formula  symmetry  method  ΔHf [eV/atom]  measured
rhombohedral LuTmO₃  R32  DFT (r2SCAN)  -3.87  -
SrTiTeO6  P312  DFT-PBE  -2.23  -
Rb2AgLuI6  Fm-3m  hybrid DFT (HSE06)  -1.32  -
LiUNbO6  P21/c  DFT (r2SCAN)  -3.00  -
rhombohedral CaH₅B  R3  DFT (r2SCAN)  -0.42  -
tetragonal BeMn₄Zr₂N₂  I4mm  r2SCAN+rVV10  -0.85  -
scheelite-type W₂LaNaO₈  I4̄  DFT (r2SCAN)  -2.75  -
tetragonal FeMn₂MoAs₂  P4̄m2  DFT (r2SCAN)  -0.24  -
monoclinic Mn₃Pb₂O₈  C2/m  r2SCAN+U+rVV10  -1.72  -
tetragonal Mo₂Ba₃O₅I₂  I4/mmm  DFT (r2SCAN)  -2.23  -
cubic Ag₂Te  Im3̄m  DFT-PBE  0.10  Ag2Te (P21/c): formation enthalpy -37.3 kJ/mol
monoclinic Hf₂SeS₅  Pm  HSE06+D3  -1.34  -
hexagonal PtYSi  P6₃/mmc  DFT (r2SCAN)  -1.26  -
monoclinic CrFeKO₄  Cc  r2SCAN+U  -1.89  -
tetragonal ZnRhMn  I4mm  DFT (r2SCAN)  -0.40  -
orthorhombic Pd₄Ho₃Ge₄  Immm  DFT-PBE  -0.90  -
monoclinic BC₈N  Pm  r2SCAN+rVV10  -0.26  -
orthorhombic BiSrO₂I  Cmcm  r2SCAN+rVV10  -2.06  -
tetragonal Ir₂SmSi₂  I4/mmm  DFT-PBE  -1.06  -
tetragonal Pb₄CaSe₅  I4/m  r2SCAN+rVV10  -0.99  -
triclinic Hg₂LiCsBr₆  P1̄  r2SCAN+rVV10  -1.08  -
tetragonal Y₅TlSe₈  I4̄  r2SCAN+rVV10  -1.96  -
orthorhombic Al₂ScN₃  Cmc2₁  DFT (r2SCAN)  -1.70  -
orthorhombic Mn₂Tl₇F₁₁  Pmm2  r2SCAN+U  -2.22  -
rhombohedral AgPtPd₂  R3̄m  DFT (r2SCAN)  -0.03  -
L10 HgPt  -  DFT (r2SCAN)  -0.01  -
BaNbS3  P63/mmc  DFT (r2SCAN)  -1.75  -
RhAs2  Pa-3  DFT-PBE  -0.36  -
tetragonal GaY  I4₁/amd  DFT (r2SCAN)  -0.76  GaY (Cmcm): formation enthalpy -140 kJ/mol (powder, high-temperature direct synthesis calorimetry)
Ca2AuSb  Fm-3m  DFT (r2SCAN)  -1.02  -
triclinic Be₅K₂H₁₂  P1  DFT (r2SCAN)  -0.20  -
SnB4O7  Pmn21  DFT (r2SCAN)  -2.37  -